| compound | space group | system | experiment | method | remark | result |
|---|---|---|---|---|---|---|
| HgCd2MgS2Se2 | Pm | - | - | hybrid DFT (HSE06) | - | maximum zone-centre vibrational frequency of the computational cell 325.8 cm^-1; ΔH_mix relative to Cd3HgS2Se2 (Pmm2) and Mg3HgS2Se2 (Pmm2) 0.923 meV/atom |
| ZrRhAs | F-43m | - | - | DFT (LDA) | - | heat of formation -1.1 eV per atom |
| Zn5SSe3Te | Imm2 | - | - | DFT-PBEsol | - | hole effective mass m_h* harmonically averaged over directions 0.245 m_e; G_H 28.44 GPa; polycrystalline Young's modulus (Hill) 74.28 GPa; Hill-averaged Poisson ratio 0.306; polycrystalline longitudinal sound velocity 4.387 km/s |
| Ga3InAs2Sb2 | Amm2 | - | - | DFT (r2SCAN) | - | minimum optical phonon frequency ω_min at the Γ point (imaginary modes negative) 44.41 cm^-1; lattice thermal conductivity (κ_xx + κ_yy + κ_zz)/3 at 300 K 14.36 W/m-K; average lattice thermal conductivity of the isotopically pure crystal at 300 K 14.51 W/m-K |
| calcite-type GaBO3 | R-3c | +1.6% uniaxial strain along [0001] | unstrained GaBO3 (R-3c): volume = 8.53 Å³/atom (100 K, diffraction) | DFT-PBEsol | - | V/N 9 A^3/atom |
| LaRu2SiAs | I4mm | at 4 GPa | - | MS-PBEl | - | V/N 17 A^3/atom |
| TaLaSr2O6 | R-3 | - | - | DFT (r2SCAN) | - | minimum optical phonon frequency ω_min at the Γ point (imaginary modes negative) 73.08 cm^-1 |
| Cd2Na2RbCsO4 | Cm | - | - | DFT-PBEsol | doubtful | static dielectric constant ε_0 13 |
| In6N5As | P31m | - | - | HISS | - | calculated direct band gap 0.910 eV |
| zinc blende cadmium telluride | F-43m | -1% (110) biaxial strain | unstrained CdTe (zincblende, F-43m): band gap = 1.43 eV (298 K) | LAK | - | calculated bandgap 1.3 eV |
| AuRb2Cl | P4/mmm | - | - | PET-OMat-S (machine-learned potential) | - | heat of formation -1.2 eV per atom |
| Mg2Sb2O7 | C2/m | - | - | DFT-PBEsol | without LO-TO splitting | highest phonon wavenumber at q = 0 (without LO–TO splitting) 907 cm^-1 |